First-principles data

DFT-PBE run on Bi2CoAlO6 in P4/mmm finished: volume = 11.0 A^3/atom
DFT-PBE run on Ni3Cd3AlAs in Pmm2, at 7.5 GPa finished: volume = 15.1 A^3/atom
r2SCAN+D3(BJ) run on Al₈SSe₇ in Pm finished: volume = 24.5 A^3/atom
PET-OMat-S (machine-learned potential) run on AsGa₂Sb in P-4m2, at 1 GPa finished: volume = 26.3 A^3/atom
vdW-DF-cx run on TaVS5 in Amm2 finished: volume = 23.1 A^3/atom
optB88-vdW run on CsCl-type MgSc finished: volume = 22.8 A^3/atom
DFT-PBE run on double perovskite O₆Pb₂SbSc, -1.5% biaxial strain in the (111) plane (remark: doubtful: the cells may differ in a second way, such as a distortion that only some of them made, so their differences needn't come from the stated change) finished: volume = 13.6 A^3/atom
r2SCAN+SOC run on HgTe₂Zn in P6₃mc finished: volume = 31.7 A^3/atom
DFT-PBE run on wurtzite InN in P63mc, -1.2% biaxial strain in the (0001) plane finished: volume = 15.8 A^3/atom [lab value: unstrained InN (P63mc): volume = 15.39 Å³/atom (diffraction)]
DFT-PBE run on SnGe in I-4m2, +2% uniaxial strain along [110] finished: volume = 24.1 A^3/atom
DFT-r2SCAN run on C₂SiTaTi₂ in P3m1 finished: volume = 12.3 A^3/atom
PET-OMAD-S (machine-learned potential) run on GeO₆PbTi₂ in P4/mmm, at 10 GPa finished: volume = 11.1 A^3/atom